Simulation summary

We ran DFT-LDA on MnGeCl4 [C2/m, No. 12] and found that its shear modulus (Hill average) is 13.24 GPa, its Young's modulus (Hill average) is 34.21 GPa, its largest spin moment on one atom is 4.723 μB and its Poisson's ratio (Hill average) is 0.292.
We ran r2SCAN meta-GGA on MgSc2N [P63/mmc] (+3% biaxial strain in the (0001) plane, other dimensions held) and found that its mean distance to the nearest neighbour is 2.533 Å, its shortest distance from Mg to its first shell of neighbours is 3.335 Å and its longest distance from Mg to its first shell of neighbours is 3.355 Å.
We ran HISS on LaPt3Ge [P4mm, No. 99] and found that its bulk modulus is 146 GPa.
We ran TPSS on Ca2ScBiO6 [R-3, No. 148] (remark: doubtful) and found that its mean electron mass is 0.55 m_e.
In experiments on unstrained Y2Mo2O7 (Fd-3m), the volume is 12.17 Å³/atom (diffraction). We ran DFT (PBEsol) on Y2Mo2O7 [Fd-3m, No. 227] (-0.8% uniaxial strain along [001]) and found that its volume is 12.0 Å³/atom.
We ran r²SCAN+rVV10 on Ge2Bi2S5 [P-3m1, No. 164] (+2.4% biaxial strain in the (0001) plane) and found that its lattice constant a is 4.018 Å, its lattice constant c is 15.29 Å, its density is 5.619 g/cm³, its mean distance to the nearest neighbour is 2.738 Å, its shortest distance from Ge to its first shell of neighbours is 2.745 Å and its longest distance from Ge to its first shell of neighbours is 2.756 Å.
When InGa3Sb3As [R3m, No. 160] is calculated with PBEsol+D3(BJ) (remark: doubtful: it includes the strain energy of another functional's geometry), the energy of formation is -0.08 eV/atom.
We ran HSE12s on Zr2CoNiSi2 [C2/m, No. 12] (-0.75% uniaxial strain along [100]) and found that its volume is 14.5 Å³/atom.
We ran B3PW91 on CaFeOTe [P2_1/m, No. 11] (+2% biaxial strain in the (001) plane, other dimensions held) and found that its largest spin moment on one atom is 3.500 μB.
We ran r2SCAN meta-GGA on Cs2ReF2I4 [I4/mmm, No. 139] and found that its energy of formation is -1.57 eV/atom.
When C7H5NS5 [P-1] (-1.5% uniaxial strain along [100], other dimensions held) is calculated with r²SCAN+D3(BJ), the mean electron mass is 1.51 m_e.
When XeC2O4F2 [C2/m] (-3% biaxial strain in the (100) plane) is calculated with r²SCAN+D3(BJ), the calculated band gap is 3.82 eV.
When Pt5NiAs [P4/mmm, No. 123] is calculated with DFT (PBEsol), the calculated band gap is 0.00 eV.
We ran HSE06 hybrid DFT on Be2Cd3SSe4 [I-4m2, No. 119] (on the lattice of Be2Zn3SSe4) and found that its calculated band gap is 2.35 eV.
We ran PET-OMat-S (machine-learned potential) on Nb8Cr [I4/mmm] and found that its elastic constant C11 is 235.2 GPa, its elastic constant C12 is 143.3 GPa, its elastic constant C13 is 144.6 GPa, its elastic constant C33 is 239.5 GPa and its elastic constant C44 is -2.94 GPa.
When CoNi6Cu5 [Immm, No. 71] is calculated with DFT (PBEsol), the volume is 10.7 Å³/atom.
When Mo8Sn [I4/mmm, No. 139] is calculated with PET-OMat-S (machine-learned potential), the energy of formation is 0.31 eV/atom.
We ran r2SCAN meta-GGA on Li2HgGeS2Se2 [Fmm2, No. 42] and found that its volume is 22.9 Å³/atom.
When NbAg2 [P6/mmm, No. 191] (on the lattice of NbCu2) is calculated with r2SCAN meta-GGA, the calculated band gap is 0.00 eV.
When TiSnPtTe6 [R3, No. 146] is calculated with r²SCAN+D3(BJ), the energy of formation is -0.40 eV/atom.
We ran r2SCAN meta-GGA on MgCdZn2Te4 [Amm2] and found that its energy of formation is -0.67 eV/atom.
When Sr3Sc2O7 [I4/mmm, No. 139] is calculated with SCAN+rVV10, the energy of formation is -3.12 eV/atom.
We ran WC on BaLaKS3 [Cmcm] (remark: doubtful: it includes the strain energy of another functional's geometry) and found that its energy of formation is -1.74 eV/atom.
We ran PET-OMat-S (machine-learned potential) on Mn2NiAu3 [Cmmm, No. 65] and found that its shear modulus (Hill average) is 41.21 GPa, its Young's modulus (Hill average) is 112.2 GPa, its highest zone-centre vibration of the computed cell is 218.8 cm⁻¹, its Poisson's ratio (Hill average) is 0.362, its longitudinal speed of sound in a polycrystal is 3.760 km/s and its transverse speed of sound in a polycrystal is 1.751 km/s.
When MoAu3 [I4/mmm, No. 139] is calculated with DFT-LDA, the density of states within about 0.2 eV of the Fermi level is 0.953 states/eV per atom, the mean Fermi velocity is 2.294 10⁵ m/s, the spin polarisation near the Fermi level is 31.56 % and the largest spin moment on one atom is 0.735 μB.
We ran DFT (PBEsol) on ZrPt6Cu [P4/mmm, No. 123] (at 8 GPa) and found that its reflectance at 589 nm is 59.22 %, its refractive index at 589 nm is 4.505, its extinction coefficient at 589 nm is 3.726, its refractive index at 193 nm is 1.334 and its extinction coefficient at 193 nm is 1.886.
Measurements on Nb3Sn (Pm-3n) find a volume of 18.64 Å³/atom (diffraction). When A15 Nb3Sn is calculated with r2SCAN meta-GGA, the volume is 18.7 Å³/atom.
Experiment gives unstrained UMn2Ge2 (I4/mmm) a = 3.989, c = 10.76 Å (diffraction). We ran DFT (PBEsol) on UMn2Ge2 [I4/mmm] (+1.2% biaxial strain in the (001) plane) and found that its lattice constant a is 3.903 Å, its lattice constant c is 10.51 Å, its density is 10.23 g/cm³, its mean distance to the nearest neighbour is 2.521 Å, its shortest distance from Mn to its first shell of neighbours is 2.395 Å and its longest distance from Mn to its first shell of neighbours is 2.395 Å.
We ran LDA (VWN) on BiSF [P3m1] (remark: doubtful: it includes the strain energy of another functional's geometry) and found that its energy relative to the Pnma structure is 70.82 meV/atom.
When PbTi3O7 [P2_1/m, No. 11] (+3% uniaxial strain along [010], other dimensions held) is calculated with B1WC, the calculated smallest direct gap is 3.662 eV.
When BeMg4S5 [R3m, No. 160] is calculated with PET-OMat-S (machine-learned potential), the energy of formation is -1.28 eV/atom.
When AlCoNiCu [Pmmm, No. 47] is calculated with r2SCAN meta-GGA, the bulk modulus is 168 GPa.